First-principles data

Formula	Space group	System	Functional	Result	measured
C6H2F4O2	P2_1/c, No. 14	2 GPa	DD-RSH-CAM	calculated lowest direct band-gap energy E_dir 6.527 eV	-
Kr	P63/mmc	-	r2SCAN	calculated lowest direct band-gap energy E_dir 8.050 eV	Kr (solid, Fm-3m): band gap 11.6 eV (single crystal)
C5H5N3O	P-1, No. 2	6 GPa	rVV10	calculated lowest direct band-gap energy E_dir 1.980 eV	-
RbAuCl4	P21/c	-	LDA	calculated lowest direct band-gap energy E_dir 1.133 eV	-
calcium thioaluminate	I422, No. 97	-1.6% [100] uniaxial strain	HSEsol	calculated lowest direct band-gap energy E_dir 4.643 eV	CaAl2S4 (Fddd): optical gap 4.83 eV (at 13 K, by optical absorption, on a single crystal)
CdAl4As2P2S	Pm, No. 6	+1.5% equibiaxial strain in (001), other strain components zero	HSE06	calculated lowest direct band-gap energy E_dir 2.397 eV; strain energy 5.540 meV per atom; mean in-plane stress σ_∥ (positive = tensile) 2.680 GPa	-
cesium platinum arsenide Cs2PtAs2	Cmcm, No. 63	-	HSE06	calculated lowest direct band-gap energy E_dir 1.786 eV	-
Bi2SSe2	C2/m, No. 12	-	CAM-B3LYP	calculated lowest direct band-gap energy E_dir 3.366 eV	-
NaLiV2Se3S	C2/m, No. 12	+1.5% biaxial strain parallel to (001)	HSE06	calculated lowest direct band-gap energy E_dir 0.739 eV; strain energy 3.653 meV per atom; mean in-plane stress σ_∥ (positive = tensile) 2.233 GPa	-
indium gallium nitride InGa6N7	R3, No. 146	-	r2SCAN+SOC	calculated lowest direct band-gap energy E_dir 1.710 eV	-
C14H4Br10	P-1, No. 2	-	HSE06+D3	calculated lowest direct band-gap energy E_dir 3.869 eV	-
Al2B2N3As	Imm2, No. 44	-	HSEsol	calculated lowest direct band-gap energy E_dir 2.042 eV	-
silver tantalum iodide AgTaI6	C2/m, No. 12	cell parameters taken from NaTaI6	HSE06+D3	calculated lowest direct band-gap energy E_dir 1.085 eV	-
C6H6O4	P2_1, No. 4	2 GPa	optB88-vdW	calculated lowest direct band-gap energy E_dir 3.221 eV	-
C9H8BrNO	P-1, No. 2	8 GPa	HSE06+D3(BJ)	calculated lowest direct band-gap energy E_dir 3.774 eV	-
C3HClTe3	P2_1/c, No. 14	4 GPa	TASK	calculated lowest direct band-gap energy E_dir 1.173 eV	-
C10H12N2	Cc, No. 9	1.5 GPa	GW (G0W0 from r2SCAN)	calculated lowest direct band-gap energy E_dir 4.973 eV	-
indium copper titanium chloride InCuTiCl6	P312, No. 149	-	rSCAN	calculated lowest direct band-gap energy E_dir 0.569 eV	-
Ca3GeO	Imma	+1% uniaxial strain along [100]	HSE06	calculated lowest direct band-gap energy E_dir 0.583 eV; strain energy 0.808 meV per atom; σ_uniaxial (tensile > 0) 1.223 GPa	unstrained Ca3GeO (Imma): band gap 0.8 eV (powder, diffuse reflectance)
lutetium silver oxide LuAgO2	P6_3/mmc, No. 194	-	HSE06	calculated lowest direct band-gap energy E_dir 4.005 eV; shear modulus (VRH average) 34.85 GPa; Young's modulus (Voigt–Reuss–Hill average) 95.26 GPa; elastic stiffness constant C11 189.7 GPa; elastic stiffness constant C12 61.76 GPa; elastic stiffness constant C13 77.17 GPa	-
Ga2Al8P4Sb5As	C2, No. 5	-1% biaxial strain parallel to (001)	HSE06	calculated lowest direct band-gap energy E_dir 1.365 eV; strain energy 1.872 meV per atom; mean in-plane stress σ_∥ (positive = tensile) -1.147 GPa	-
sodium lead zinc sulfide Na2PbZn2S4	C2/m, No. 12	-	mBJ	calculated lowest direct band-gap energy E_dir 2.716 eV	-
C16H6S6	C2/c, No. 15	-	HSE06+D3(BJ)	calculated lowest direct band-gap energy E_dir 2.426 eV; hole effective mass m_h* harmonically averaged over directions 1.292 mₑ	-
barium aluminum oxide Ba2Al2O5	P4/mmm, No. 123	-	HSE06	calculated lowest direct band-gap energy E_dir 2.693 eV	-